According to GFN1-xTB (tight binding), spinel silicon nitride (shear strain of +5.4% between the [001] and [110] directions) has an energy relative to the unstrained structure of 16.87 meV atom⁻¹ and a stress in shear of 11.08 GPa.

According to r²SCAN, TaNb2VN4 (P3m1, trigonal) has an average volume per atom of 10.3 Å3/atom.

At the PBEsol level, Sc2AlGaN4 (C2/m, monoclinic) shows a lowest zone-center optical phonon frequency (negative if imaginary) of 146.4 cm⁻¹, a mean clamped-ion dielectric constant of 8.452 and a n_∞ (orientational average) of 2.907.

According to r²SCAN, Ag2B (P6_3/mmc, hexagonal) has a near-Fermi-level density of states (DOS, window half-width ≈ 0.2 eV) of 0.345 states/eV per atom.

According to PET-OMAD-S (machine-learned potential), Mg2Pb3 (R-3m) (+1.2% shear strain between [0001] and [11-20]) has an energy relative to the unstrained structure of -0.004 meV atom⁻¹ and a stress in shear of 0.009 GPa.

According to PBEsol, CdAl4As4S (R3m, rhombohedral) (biaxially strained by -0.75% in the (0001) plane) has a computed direct gap E_g,dir of 1.446 eV.

According to HSE06, In6P3SbAs2 (C2/m) has a near-Fermi-level density of states (DOS, window half-width ≈ 0.4 eV) of 0.378 states/eV per atom.

At the mBEEF level, GeSi3 (P3m1) (+1.2% biaxial strain in the (0001) plane) shows an average volume per atom of 20.9 Å3/atom.

At the HSE06 level, AgRhSe2 (R-3m, rhombohedral) (in the unit cell of NaRhSe2) shows a computed VBM–CBM gap of 0.68 eV.

According to HSE06, MnCdZnO3 (P-3m1, trigonal) (remark: not the ground state) has a net spin moment of 0.83 Bohr magnetons per atom.

According to LDA, LaHBrI (R3m, rhombohedral) has a lowest zone-center optical phonon frequency (negative if imaginary) of 88.42 cm⁻¹.

Measurements on PbI2 (R-3m) find a volume of 41.84 Å³/atom (diffraction). At the rev-vdW-DF2 level, 6R-lead(II) iodide shows an average volume per atom of 42.6 Å3/atom.

At the rVV10 level, AlGaSeS (Pm, monoclinic) shows an electron effective mass of 0.19 mₑ.

At the SevenNet-0 (machine-learned potential) level, CsRbV2N4 (F-43m, cubic) shows an average volume per atom of 18.2 Å3/atom.

According to GAM, BaCu2Se2 (P-3m1) has a lowest zone-center optical phonon frequency (negative if imaginary) of -29.93 cm⁻¹.

According to optPBE-vdW, GaBP2 (R3m, rhombohedral) (+3% biaxial (0001) strain at constant perpendicular cell length) has an energy relative to the unstrained structure of 20.18 meV atom⁻¹ and an average of the two in-plane principal stresses (tension taken as positive) of 6.234 GPa.